DFT results

Formula; Symmetry; Case; Functional; Remark; Result; expt.
Ca₃PbF₈; No. 123; substitutional gold on the lead site (Au(Pb)), 1/4 substitution; GGA-PBE; -; "lattice constant a 3.950 Å; c-axis lattice parameter 11.33 Å; doped-site bond distance d_avg, averaged over the 8 nearest neighbours 2.456 Å; ΔV_atom/V_atom -1.329 %"; -
In₃Ga₃S₃TeSe₂; -; isolated sheet; DFT-LDA; doubtful: it includes the strain energy of another functional's geometry; ΔE_mix vs. isostructural 2D InGaSSe and 2D InGaSTe -3.194 meV per atom; -
rock-salt ScN; -; -; GGA-PBE; -; "lattice constant a 4.510 Å; density 4.269 g/cc; average nearest-neighbour interatomic distance 2.255 Å; mean bond length at the Sc site for 6-fold coordination 2.255 Å"; a = 4.502 Å (rocksalt), density 4.21 g/cm³ (cubic, theoretical density)
CuNi₃Al₄; No. 229; -; GGA-PBE; -; ΔEf -0.6 eV per atom; -
vacancy-ordered double perovskite Cs2SnCl6; Fm-3m; (110) surface, 3.7 Å film; GGA-PBEsol; -; γ_surf 0.1 J/m^2; -
AuCu₂Bi₃; No. 164; substitutional lithium on the copper site (Li(Cu)) (next to 2 Au and 6 Bi), 25% Li-doped; PW91+SOC; -; D(E) averaged from about 0.4 eV below to about 0.4 eV above EF 0.437 states/eV per atom; -
NbVB₄; No. 71; -; PET-MAD-S 1.6 (machine-learned potential); -; "shear modulus (VRH average) 205.2 GPa; isotropic Young's modulus in the Voigt–Reuss–Hill (VRH) scheme 469.8 GPa; largest normal-mode wavenumber at the simulation cell's Brillouin-zone center 843.0 cm^-1; mixing energy relative to NbB₂ and VB₂ in the P6/mmm structure 35.02 meV per atom; νH 0.145; vL (polycrystal) 9.041 km s⁻¹"; -
InGaS₃; No. 155; (10-10) slab, t_film = 5.6 Å; PBE+D4; -; calculated smallest direct gap 1.886 eV; bulk InGaS3 (P61): band gap 2.73 eV (imaging spectroscopic ellipsometry)
ordered In₀.₄Ga₀.₂Al₀.₄P; No. 160; -; DFT-LDA; doubtful: it includes the strain energy of another functional's geometry; ΔEf -0.4 eV per atom; -
chalcopyrite CuInSe₂; No. 122; (110) slab, t_film = 6.2 Å; GGA-PBE; -; ionization potential (IP) 5.2 eV; CuInSe2 (I-42d): ionisation energy 5.65 eV (single crystal, (011) face, photoelectron spectroscopy)
Ti2CoCu; P21/m; (010) surface, 4.5 Å film; DFT-LDA; -; D(E) averaged from about 0.2 eV below to about 0.2 eV above EF 1.265 states/eV per atom; -
ordered Hf₀.₅Zr₀.₅S₂; No. 164; -; PBE+D3(BJ); -; "calculated width of the largest electronic gap close to EF 0.712 eV; calculated HOMO-LUMO energy gap ΔEHL 0.712 eV"; -